We ran LDA on Mn₂Co₄GeSb (R3̄m) and found that its magnetic moment is 1.29 μB/atom.

When unstrained EuMg2Sb2 (trigonal CaAl2Si2-type, P-3m1) is measured, the saturation moment per atom is 1.4 μB (single crystal, in a saturating field, 1.8 K, isothermal magnetization up to 5.5 T). We ran r2SCAN on EuMg₂Sb₂ (P3̄m1) (with the lattice vectors of CaMg₂Sb₂) and found that its magnetic moment is 1.40 μB/atom.